DFT results

| formula | symmetry | system | lab value | theory | remark | result |
|---|---|---|---|---|---|---|
| dicobalt silicide (Co2Si) | No. 189 | - | Co2Si (Pnma): volume 10.89 Å³/atom (diffraction) | HISS | - | average volume per atom 11.2 Å³ per atom |
| TaSi2C3 | P3m1 | +1% uniaxial strain along [0001] | - | PBEsol | - | average volume per atom 11.6 Å³ per atom |
| WSeTe | C2/m | -2% biaxial strain in the (100) plane | - | rVV10 | - | electronic DOS in a window of about ±0.2 eV centered on the Fermi energy 0.280 states/eV per atom; energy relative to the unstrained structure 11.06 meV per atom; avg. in-plane stress (+ = tension) -3.579 GPa |
| Hf4Ni | No. 87 | P = 6 GPa | - | LDA | - | calculated bandgap energy 0.00 eV |
| HfPt8 | No. 139 | - | - | HISS | - | electronic DOS in a window of about ±0.2 eV centered on the Fermi energy 0.675 states/eV per atom |
| nickel monoxide (NiO) | No. 166 | -1.5% uniaxial strain parallel to [11-20] | unstrained NiO (rhombohedral, R-3m): ordered moment 2 μB (for Ni, neutron diffraction) | HSE06 | - | maximum zone-centre vibrational frequency of the computational cell 559.6 cm^-1; highest spin magnetic moment among all atomic sites 1.698 μ_B; energy relative to the unstrained structure 1.789 meV per atom; uniaxial stress σ (positive in tension) -4.107 GPa |
| ZrTiAs2O | C2/m | - | - | r2SCAN | - | mean radius of the first coordination shell around the arsenic site 2.661 Å |
| CuAu2AsS4 | No. 121 | - | - | r2SCAN | - | lowest zone-center optical phonon frequency (negative if imaginary) -59.76 cm^-1 |
| CdAlSbSe | No. 160 | -1% isotropic strain within the (0001) plane | - | HSE06 | - | calculated bandgap energy 1.21 eV |
| Ti2TaSb | No. 123 | - | - | PBEsol | - | average volume per atom 17.5 Å³ per atom |
| rhombohedral Se | R-3 | at 4 GPa | Se (trigonal selenium, P3121) at ambient pressure: highest zone-centre phonon 237 cm⁻¹ (single crystal, A1, Raman) | r²SCAN+D3(BJ) | without LO-TO splitting | top zone-centre optical mode 235 cm^-1 |
| RbCsCd2As2 | No. 164 | - | - | r2SCAN | - | lowest zone-center optical phonon frequency (negative if imaginary) 37.70 cm^-1 |
| BeCd3STe3 | P3m1 | - | - | TASK | - | harmonic mean of the directional hole effective masses 0.365 m₀ |
| Zr2FeHg | P4/mmm | - | - | LDA | - | electronic DOS in a window of about ±0.2 eV centered on the Fermi energy 0.921 states/eV per atom; Fermi-surface average of v_F 3.160 10⁵ m/s; spin polarization ratio near the Fermi energy 13.37 %; highest spin magnetic moment among all atomic sites 0.559 μ_B |
| PbGe7 | No. 121 | - | - | WC | doubtful: it includes the strain energy of another functional's geometry | formation enthalpy 0.10 eV per atom |
| CdHgTe2 | No. 115 | P = 8 GPa | - | AM05 | - | calculated bandgap energy 0.47 eV |
| BGa3Al4N8 | P3m1 | - | - | r2SCAN | - | average volume per atom 10.3 Å³ per atom |
| V2Si | No. 140 | - | - | HSE03 | - | C33 355.7 GPa; C44 101.7 GPa; Voigt-Reuss-Hill Poisson ratio ν_VRH 0.295; longitudinal acoustic velocity (polycrystalline average) 7.788 km/s; shear sound speed (polycrystalline) 4.202 km/s; Debye temperature from elastic constants 594.5 K |
| Cd4S3Te | No. 31 | - | - | r2SCAN | - | electron band mass 0.14 m₀ |
| 3R-YCuO2 | - | - | YCuO2 (phase not stated): optical gap 3.5 eV | RS-DDH | - | calculated bandgap energy 4.40 eV |
| HgZn3S3Te | R3m | -1.6% uniaxial strain along [1-100] | - | HSE06 | - | energy relative to the unstrained structure 1.443 meV per atom; uniaxial stress σ (positive in tension) -1.091 GPa |
| Pt6SiGe | No. 121 | - | - | HSE06 | - | electronic DOS in a window of about ±0.2 eV centered on the Fermi energy 0.164 states/eV per atom |
| Zn2Cd4SeTe5 | P3m1 | - | - | PBEsol | - | average volume per atom 31.0 Å³ per atom |
| NbCuNi6 | No. 65 | -3% isotropic strain within the (001) plane | - | PET-OMAD-S (machine-learned potential) | - | average volume per atom 10.9 Å³ per atom |
| YGaTe2 | Amm2 | - | - | PBEsol | doubtful: the gap is so narrow that the bands may be inverted | electron band mass 0.10 m₀ |
| MgScPtCu | No. 216 | - | - | PBEsol | - | electrical resistivity at 300 K 13.4 micro-ohm cm |
| MnRu2Sn | Fm-3m | - | ordered moment 3.4 μB (for Mn, 15 K, neutron powder diffraction) | LDA | not the ground state | electronic DOS in a window of about ±0.2 eV centered on the Fermi energy 0.727 states/eV per atom; Fermi-surface average of v_F 2.739 10⁵ m/s; spin polarization ratio near the Fermi energy 91.34 %; highest spin magnetic moment among all atomic sites 2.893 μ_B |
| Y2TeH4 | No. 166 | - | - | PBEsol | - | Debye temperature from elastic constants 451.9 K |
| TiZr2Si2 | No. 127 | lattice fixed to that of TiTa2Si2 | - | r2SCAN | - | phonon-limited in-plane resistivity ρ_ab at 300 K 35.69 micro-ohm cm; c-axis electron-phonon resistivity at 300 K 29.07 micro-ohm cm; electron-phonon coupling constant λ 0.419; electronic mean free path ℓ at 300 K 3.868 nm |
| ZrTi5O3 | No. 157 | - | - | PBEsol | - | formation enthalpy -1.86 eV per atom |
| Mg2B | No. 166 | - | - | BLYP | - | electronic DOS in a window of about ±0.2 eV centered on the Fermi energy 0.320 states/eV per atom |
| Li3RhO4 | No. 65 | - | - | r²SCAN+D3(BJ) | - | magnetization M 0.00 Bohr magnetons per atom |